Computed values

In experiments on CaC2N2S2 (C2/c), the volume is 17.37 Å³/atom (diffraction). According to r2SCAN meta-GGA, CaC2N2S2 (C2/c, no. 15) has a volume of 17.3 Å^3/atom.
At the r2SCAN meta-GGA level, La2TaNbO8 (Cm) shows a volume of 13.7 Å^3/atom.
At the DFT (PBEsol) level, CoNi2Zn (R-3m) shows a volume of 10.9 Å^3/atom.
In experiments on AgAlTe2 (I-42d), the volume is 29.31 Å³/atom (diffraction). At the HSE06 hybrid DFT level, silver aluminum ditelluride (Pmn2_1, no. 31) shows a volume of 31.2 Å^3/atom.
At the DFT (PBEsol) level, CaCu2O3 (Pmmn) shows a volume of 11.8 Å^3/atom.
According to r2SCAN meta-GGA, ordered Sr0.25Ca0.75HfSb2 (R-3m, no. 166) has a volume of 28.5 Å^3/atom.
According to r2SCAN meta-GGA, PrAsO4 (I41/a) has a volume of 12.8 Å^3/atom.
According to PET-MAD-S 1.6 (machine-learned potential), GaAl5P4Sb2 (Cm, no. 8) has a volume of 23.3 Å^3/atom.
According to r2SCAN meta-GGA, V10Mo (C2/m, no. 12) has a volume of 13.5 Å^3/atom.
When KNaZnO2 (P21/c) is measured, the volume is 15.13 Å³/atom (diffraction). At the DFT (PBEsol) level, KNaZnO2 (C2/c, no. 15) shows a volume of 14.9 Å^3/atom.
At the r2SCAN meta-GGA level, Ag8Al3 (C2/m, no. 12) shows a volume of 16.6 Å^3/atom.
At the r2SCAN meta-GGA level, Ca4Pd3Cu (Pmm2, no. 25) shows a volume of 23.5 Å^3/atom.